{"formula": "zinc-blende ZnS", "sg": "F-43m, No. 216", "measured": "volume 20.51 Å³/atom (diffraction)", "xc": "GGA-PBEsol", "cell volume per atom [Å^3/atom]": 19.2}
{"formula": "V2AlC MAX phase", "sg": "P6_3/mmc, No. 194", "case": "under uniaxial strain of -1.2% in the [11-20] direction", "xc": "SevenNet-l3i5 (machine-learned potential)", "cell volume per atom [Å^3/atom]": 12.0}
{"formula": "Hf2ZrTiO8", "sg": "P2", "case": "-1% biaxial strain in the (001) plane", "xc": "GGA-PBEsol", "cell volume per atom [Å^3/atom]": 13.2}
{"formula": "SnPtS4", "sg": "P3m1", "case": "-2.4% uniaxial strain along [11-20]", "xc": "PBE+D3(BJ)", "cell volume per atom [Å^3/atom]": 20.3}
{"formula": "Ni", "sg": "Im-3m", "measured": "Ni (Fm-3m): volume 10.94 Å³/atom (diffraction)", "xc": "MACE-MPA-0 (machine-learned potential)", "cell volume per atom [Å^3/atom]": 10.9}
{"formula": "B20 CoSi", "sg": "P2_13, No. 198", "xc": "GFN1-xTB (tight binding)", "cell volume per atom [Å^3/atom]": 11.5}
{"formula": "trigonal ordered Na0.5Li2.5P", "sg": "P3m1, No. 156", "xc": "DFT-LDA", "cell volume per atom [Å^3/atom]": 15.4}
{"formula": "orthorhombic W2IrPt", "sg": "Pmm2, No. 25", "case": "-2.25% equibiaxial strain in (100)", "xc": "GGA-PBEsol", "cell volume per atom [Å^3/atom]": 14.5}